DFT results

When La₃NOS₂ (space group C2/m) is calculated with PBEsol (remark: without LO-TO splitting), the highest phonon wavenumber at q = 0 (without LO–TO splitting) is 530 cm⁻¹.

When Zn₃MoO₆ (space group R3) is calculated with r2SCAN (remark: without LO-TO splitting), the highest phonon wavenumber at q = 0 (without LO–TO splitting) is 802 cm⁻¹.

When Ti₂Ag (space group I4/mmm) (-1.5% strain along [001], no Poisson relaxation) is calculated with HSE12s (remark: without LO-TO splitting), the highest phonon wavenumber at q = 0 (without LO–TO splitting) is 321 cm⁻¹.

We ran LDA on BAl₂PAs₂ (space group I4̄m2) (remark: without LO-TO splitting) and found that its highest phonon wavenumber at q = 0 (without LO–TO splitting) is 599 cm⁻¹.

When Cd₂PbZnSTe₃ (space group Amm2) is calculated with LDA (remark: without LO-TO splitting), the highest phonon wavenumber at q = 0 (without LO–TO splitting) is 220 cm⁻¹.

When Hf3Se4Te2 (space group C2/m) (-1.5% biaxial strain in the (100) plane) is calculated with rVV10 (remark: without LO-TO splitting), the highest phonon wavenumber at q = 0 (without LO–TO splitting) is 201 cm⁻¹.

When Sc4PSe3 (space group Pm-3m) (-1% biaxial strain in the (111) plane) is calculated with PET-OMAD-S (machine-learned potential) (remark: without LO-TO splitting), the highest phonon wavenumber at q = 0 (without LO–TO splitting) is 299 cm⁻¹.

We ran Stillinger-Weber (force field) on ordered CdS₀.₆Te₀.₄ (space group I4̄m2) (ε_[001] = -2.25%, uniaxial) (remark: without LO-TO splitting) and found that its highest phonon wavenumber at q = 0 (without LO–TO splitting) is 378 cm⁻¹.

When CdMg₃S₃Se (space group Pmm2) is calculated with SevenNet-l3i5+D3(BJ) (machine-learned potential) (remark: without LO-TO splitting), the highest phonon wavenumber at q = 0 (without LO–TO splitting) is 375 cm⁻¹.

We ran HSE06 on TiWAl (space group P6₃/mmc) (remark: without LO-TO splitting) and found that its highest phonon wavenumber at q = 0 (without LO–TO splitting) is 396 cm⁻¹.

When antiperovskite Sr3SnO (space group Pm-3m) (+1.6% uniaxial strain along [001], other dimensions held) is calculated with optPBE-vdW (remark: without LO-TO splitting), the highest phonon wavenumber at q = 0 (without LO–TO splitting) is 248 cm⁻¹.

We ran SG4 on GaAlS₂Se (space group Cm) (biaxially strained by +1% in the (100) plane, cell otherwise fixed) (remark: without LO-TO splitting) and found that its highest phonon wavenumber at q = 0 (without LO–TO splitting) is 486 cm⁻¹.

When ordered CdS₀.₅Te₀.₅ (space group Pmn2₁) (at 1 GPa) is calculated with HSE06 (remark: without LO-TO splitting), the highest phonon wavenumber at q = 0 (without LO–TO splitting) is 274 cm⁻¹.

We ran PBEsol on Mg₃Cd₅S₅Te₃ (space group P3m1) (remark: without LO-TO splitting) and found that its highest phonon wavenumber at q = 0 (without LO–TO splitting) is 360 cm⁻¹.

When LaFe₂C₂ (space group I4/mmm) is calculated with r2SCAN (remark: without LO-TO splitting), the highest phonon wavenumber at q = 0 (without LO–TO splitting) is 598 cm⁻¹.

When Ti₃Cr₂ (space group R3̄m) (using the Ti₃Mo₂ cell parameters) is calculated with HSE06 (remark: without LO-TO splitting), the highest phonon wavenumber at q = 0 (without LO–TO splitting) is 291 cm⁻¹.

When RuAl7 (space group P-1) is calculated with PET-OMAD-S (machine-learned potential) (remark: without LO-TO splitting), the highest phonon wavenumber at q = 0 (without LO–TO splitting) is 385 cm⁻¹.

When ZrTi₂NbN₄ (space group R3m) is calculated with PBEsol (remark: without LO-TO splitting), the highest phonon wavenumber at q = 0 (without LO–TO splitting) is 575 cm⁻¹.

We ran PET-OMat-S (machine-learned potential) on MgCu2GeSe4 (space group I-42m) (+1.5% uniaxial strain along [001]) (remark: without LO-TO splitting) and found that its highest phonon wavenumber at q = 0 (without LO–TO splitting) is 284 cm⁻¹.

We ran HSE06 on Cd₂Zr₃O₈ (space group C2/m) (remark: without LO-TO splitting) and found that its highest phonon wavenumber at q = 0 (without LO–TO splitting) is 665 cm⁻¹.

We ran PBEsol on Ti6HfNb2In3 (space group Cmmm) (remark: without LO-TO splitting) and found that its highest phonon wavenumber at q = 0 (without LO–TO splitting) is 245 cm⁻¹.

When In₃Al₄P₄As₃ (space group R3m) is calculated with PET-OMat-S (machine-learned potential) (remark: without LO-TO splitting), the highest phonon wavenumber at q = 0 (without LO–TO splitting) is 425 cm⁻¹.

When Ag₂HgCl₂Br₂ (space group C2) is calculated with r2SCAN (remark: without LO-TO splitting), the highest phonon wavenumber at q = 0 (without LO–TO splitting) is 217 cm⁻¹.

When ZrTiZnIn (space group P4mm) is calculated with PBEsol (remark: without LO-TO splitting), the highest phonon wavenumber at q = 0 (without LO–TO splitting) is 231 cm⁻¹.

When HfZrCN (space group Pmn2₁) is calculated with PBEsol (remark: without LO-TO splitting), the highest phonon wavenumber at q = 0 (without LO–TO splitting) is 606 cm⁻¹.

We ran B3LYP on Ca₂SnGeS₄ (space group P2/m) (remark: without LO-TO splitting) and found that its highest phonon wavenumber at q = 0 (without LO–TO splitting) is 262 cm⁻¹.

We ran PET-OMat-S+D3(BJ) (machine-learned potential) on In₃Ga₂Al₂As₇ (space group R3m) (remark: without LO-TO splitting) and found that its highest phonon wavenumber at q = 0 (without LO–TO splitting) is 366 cm⁻¹.

We ran EAM (force field) on L12 Pd₃Cu (remark: without LO-TO splitting) and found that its highest phonon wavenumber at q = 0 (without LO–TO splitting) is 224 cm⁻¹.

We ran GFN1-xTB (tight binding) on BP (space group P6̄m2) (ε_[11̄00] = -1%, uniaxial) (remark: without LO-TO splitting) and found that its highest phonon wavenumber at q = 0 (without LO–TO splitting) is 941 cm⁻¹. When unstrained BP (zinc blende, F-43m) is measured, the highest zone-centre phonon is 794 cm⁻¹ (300 K, Raman scattering).

When beta-SnTe (ε_[001] = -0.75%, uniaxial) is calculated with vdW-DF3-opt1 (remark: doubtful; without LO-TO splitting), the highest phonon wavenumber at q = 0 (without LO–TO splitting) is 15 cm⁻¹. Experiment gives unstrained SnTe (rock salt, Fm-3m) a zone-centre TO phonon of 3.2 meV (4 K).

When Sc₂TaAsO₈ (space group Cmmm) is calculated with PBEsol (remark: without LO-TO splitting), the highest phonon wavenumber at q = 0 (without LO–TO splitting) is 820 cm⁻¹.

When CaPtPb₂O₆ (space group Cmmm) (at 2.5 GPa) is calculated with HSE06 (remark: without LO-TO splitting), the highest phonon wavenumber at q = 0 (without LO–TO splitting) is 671 cm⁻¹.